First-principles data

Compound; Space group; System; Method; Result; observed
CoNiSi2; P21; -; DFT-PBE; "lattice constant a 4.459 Å; lattice constant b 4.466 Å; lattice constant c 4.468 Å; density 6.487 g/cm³; mean distance to the nearest neighbour 2.338 Å; β of the conventional cell 90.29 °"; -
Mo2Co2Ni; I4/mmm; +2.25% biaxial strain in the (110) plane; DFT-PBEsol; "lattice constant a 2.586 Å; lattice constant c 18.66 Å; density 9.823 g/cm³; mean distance to the nearest neighbour 2.480 Å; shortest distance from Mo to its first shell of neighbours 2.574 Å; longest distance from Mo to its first shell of neighbours 2.647 Å"; -
HfCo2; Fd-3m; -; DFT-PBEsol; "lattice constant a 6.774 Å; density 12.67 g/cm³; mean distance to the nearest neighbour 2.533 Å"; a = 6.918 Å (C15 Cu2Mg type)
CuGaOSe; R3m; at 6 GPa; DFT-PBEsol; "lattice constant a 3.473 Å; lattice constant c 17.43 Å; density 6.245 g/cm³; mean distance to the nearest neighbour 2.088 Å; shortest distance from Cu to its first shell of neighbours 2.026 Å; longest distance from Cu to its first shell of neighbours 2.267 Å"; -
GeBi₂Te₄; R-3m; -; rVV10; "lattice constant a 4.431 Å; lattice constant c 41.88 Å; density 7.002 g/cm³; mean distance to the nearest neighbour 3.091 Å; shortest distance from Te to its first shell of neighbours 3.068 Å; longest distance from Te to its first shell of neighbours 3.320 Å"; a = 4.322 Å (trigonal), density 7.512 g/cm³ (trigonal, X-ray density)
MnCoS₂; R-3m; under uniaxial strain of -2% in the [0001] direction; DFT-PBEsol; "lattice constant a 3.442 Å; lattice constant c 15.66 Å; density 5.521 g/cm³; mean distance to the nearest neighbour 2.345 Å; shortest distance from S to its first shell of neighbours 2.310 Å; longest distance from S to its first shell of neighbours 2.449 Å"; -
Ba₂CuS₃; P-6; -; DFT-PBE; "lattice constant a 7.250 Å; lattice constant c 4.687 Å; density 3.380 g/cm³; mean distance to the nearest neighbour 2.505 Å; shortest distance from Ba to its first shell of neighbours 2.984 Å; longest distance from Ba to its first shell of neighbours 3.190 Å"; -
ZrWMo₂N₄; P2/m; under uniaxial strain of +1.5% in the [010] direction; DFT-r2SCAN; "lattice constant a 4.972 Å; lattice constant b 2.969 Å; lattice constant c 5.760 Å; density 10.22 g/cm³; mean distance to the nearest neighbour 2.186 Å; shortest distance from Mo to its first shell of neighbours 2.198 Å"; -
ordered Pt₂Ge₀.₂₅Si₀.₇₅; P2/m; -0.5% (001) biaxial strain; DFT-PBEsol; "lattice constant a 4.081 Å; lattice constant b 5.544 Å; lattice constant c 8.244 Å; density 15.34 g/cm³; mean distance to the nearest neighbour 2.455 Å; shortest distance from Si to its first shell of neighbours 2.437 Å"; -
ordered Ge₀.₅Si₀.₅O₂; P-42₁m; -; DFT-PBEsol; "lattice constant a 4.305 Å; lattice constant c 5.581 Å; density 5.289 g/cm³; mean distance to the nearest neighbour 1.795 Å"; -
PtPdGeSi; Pmn2₁; under uniaxial strain of +2% in the [001] direction; DFT-PBE; "lattice constant a 3.573 Å; lattice constant b 5.722 Å; lattice constant c 6.278 Å; density 10.41 g/cm³; mean distance to the nearest neighbour 2.495 Å; shortest distance from Si to its first shell of neighbours 2.444 Å"; -
monoclinic sodium hydroxide; P2₁/m; under uniaxial strain of +1.6% in the [001] direction; DFT-PBE; "lattice constant a 3.434 Å; lattice constant b 3.419 Å; lattice constant c 6.062 Å; density 1.950 g/cm³; mean distance to the nearest neighbour 1.427 Å; shortest distance from O to its first shell of neighbours 0.973 Å"; unstrained NaOH (Cmcm): density 2.03 g/cm³
SnO₂ (tin dioxide); P6₃mc; -; PBE+D3(BJ); "lattice constant a 3.232 Å; lattice constant c 8.804 Å; density 6.285 g/cm³; mean distance to the nearest neighbour 2.117 Å; shortest distance from Sn to its first shell of neighbours 2.115 Å; longest distance from Sn to its first shell of neighbours 2.121 Å"; SnO2 (tetragonal, hexagonal or orthorhombic): density 6.95 g/cm³
ordered Sn₀.₅Si₀.₂₅Ge₀.₂₅O₂; Immm; +1% (001) biaxial strain; DFT-PBE; "lattice constant a 6.128 Å; lattice constant b 6.498 Å; lattice constant c 6.551 Å; density 5.934 g/cm³; mean distance to the nearest neighbour 1.896 Å; shortest distance from Ge to its first shell of neighbours 1.877 Å"; -
Pb2InNbO6; P4/mmm; -; DFT (LDA); "lattice constant a 4.052 Å; lattice constant c 8.164 Å; density 8.897 g/cm³; mean distance to the nearest neighbour 2.135 Å"; -
ordered In₀.₂₅Ga₀.₇₅P₀.₂₅As₀.₇₅; Pmm2; under uniaxial strain of +1.5% in the [010] direction; DFT-PBE; "lattice constant a 4.102 Å; lattice constant b 8.319 Å; lattice constant c 5.767 Å; density 4.891 g/cm³; mean distance to the nearest neighbour 2.473 Å; shortest distance from In to its first shell of neighbours 2.565 Å"; -
CuCoMnGe₂; Pmma; -; DFT-PBE; "lattice constant a 5.037 Å; lattice constant b 3.969 Å; lattice constant c 6.770 Å"; -
GeHfO₄; F-43m; -; DFT-PBEsol; "lattice constant a 8.450 Å; density 3.470 g/cm³; mean distance to the nearest neighbour 1.769 Å"; -
ordered Mg₀.₄Zn₀.₆O; I-4m2; under uniaxial strain of +1.5% in the [001] direction; DFT-PBEsol; "lattice constant a 3.216 Å; lattice constant c 22.99 Å; density 4.535 g/cm³; mean distance to the nearest neighbour 1.974 Å; shortest distance from Zn to its first shell of neighbours 1.976 Å; longest distance from Zn to its first shell of neighbours 1.981 Å"; -
ilmenite TiFeO₃; -; -; DFT-PBE; "lattice constant a 5.084 Å; lattice constant c 14.10 Å; density 4.790 g/cm³; mean distance to the nearest neighbour 1.935 Å; shortest distance from O to its first shell of neighbours 1.903 Å; longest distance from O to its first shell of neighbours 2.162 Å"; a = 5.093, c = 14.055 Å (ilmenite, 298 K, X-ray diffraction), density 4.8 g/cm³ (ilmenite, specific gravity)
TaMoN2; P3m1; -0.5% uniaxial strain along [0001]; DFT-r2SCAN; "lattice constant a 2.893 Å; lattice constant c 11.48 Å; density 12.18 g/cm³; mean distance to the nearest neighbour 2.184 Å; shortest distance from Mo to its first shell of neighbours 2.142 Å; longest distance from Mo to its first shell of neighbours 2.228 Å"; -
Sc2InGaO6; R3; +1% biaxial strain in the (0001) plane; DFT-PBE; "lattice constant a 5.386 Å; lattice constant c 14.20 Å; density 5.175 g/cm³; mean distance to the nearest neighbour 2.049 Å; shortest distance from Sc to its first shell of neighbours 2.072 Å; longest distance from Sc to its first shell of neighbours 2.213 Å"; -
Td-tantalum iridium telluride; -; -; r2SCAN+D3(BJ); "lattice constant a 3.781 Å; lattice constant b 12.55 Å; lattice constant c 13.45 Å; density 9.194 g/cm³; mean distance to the nearest neighbour 2.692 Å; shortest distance from Te to its first shell of neighbours 2.646 Å"; a = 3.8 Å (orthorhombic, X-ray diffraction, on the paper's own axes)
IrCoNi2Si4; Pm; -; DFT-PBEsol; "lattice constant a 5.197 Å; lattice constant b 3.264 Å; lattice constant c 5.854 Å; density 8.043 g/cm³; mean distance to the nearest neighbour 2.294 Å; β of the conventional cell 90.06 °"; -
SnSi₂O₆; C2; P = 1.5 GPa; DFT-r2SCAN; "lattice constant a 9.077 Å; lattice constant b 4.755 Å; lattice constant c 5.614 Å; density 3.713 g/cm³; mean distance to the nearest neighbour 1.651 Å; shortest distance from Si to its first shell of neighbours 1.610 Å"; -
CrN (chromium nitride); I4/mmm; under uniaxial strain of -0.8% in the [110] direction; DFT-PBE; "lattice constant a 2.922 Å; lattice constant c 4.123 Å; density 6.226 g/cm³; mean distance to the nearest neighbour 2.056 Å; shortest distance from Cr to its first shell of neighbours 2.056 Å; longest distance from Cr to its first shell of neighbours 2.076 Å"; unstrained CrN (fcc, Fm-3m): density 6.12 g/cm³
Ni₂CuSn; Amm2; P = 3 GPa; DFT-PBE; "lattice constant a 4.271 Å; lattice constant b 5.321 Å; lattice constant c 9.287 Å; density 9.431 g/cm³; mean distance to the nearest neighbour 2.563 Å; shortest distance from Cu to its first shell of neighbours 2.473 Å"; -
ScGa2BP4; Pm; at 8 GPa; DFT-PBE; "lattice constant a 6.213 Å; lattice constant b 3.567 Å; lattice constant c 6.429 Å; density 3.719 g/cm³; mean distance to the nearest neighbour 2.158 Å; shortest distance from P to its first shell of neighbours 1.956 Å"; -
K₂Fe₂V₄O₁₃; C2/m; -; PBE+U; "lattice constant a 15.64 Å; lattice constant b 3.857 Å; lattice constant c 9.140 Å; β of the conventional cell 99.40 °"; -
MoSiC₂; P3m1; -; DFT-r2SCAN; "lattice constant a 3.112 Å; lattice constant c 5.543 Å; density 5.290 g/cm³; mean distance to the nearest neighbour 1.930 Å; shortest distance from Si to its first shell of neighbours 1.883 Å; longest distance from Si to its first shell of neighbours 1.933 Å"; -
Ge2BiSb3Te8; Pm; -; rev-vdW-DF2; "lattice constant a 7.451 Å; lattice constant b 4.304 Å; lattice constant c 13.97 Å; density 6.553 g/cm³; mean distance to the nearest neighbour 2.995 Å; β of the conventional cell 100.2 °"; -
TiPb₂S₆; P-3m1; +1.5% (0001) biaxial strain; PBE+D3(BJ); "lattice constant a 3.738 Å; lattice constant c 16.53 Å; density 5.432 g/cm³; mean distance to the nearest neighbour 2.614 Å; shortest distance from Pb to its first shell of neighbours 2.670 Å; longest distance from Pb to its first shell of neighbours 2.677 Å"; -